DFT results

[DFT (PBEsol)] zinc-blende CdTe [F-43m], +1.5% shear strain between [110] and [001] (remark: without LO-TO splitting): ω_max(Γ) = 142 cm^-1 [experiment: unstrained CdTe (F-43m): highest zone-centre phonon 141 cm⁻¹ (Raman scattering)]
[DFT (PBE)] chalcopyrite copper indium selenide [I-42d, #122], at 1 GPa (remark: without LO-TO splitting): ω_max(Γ) = 203 cm^-1 [experiment: CuInSe2 (I-42d) at ambient pressure: highest zone-centre phonon 212 cm⁻¹ (unpolarised far-infrared reflectivity)]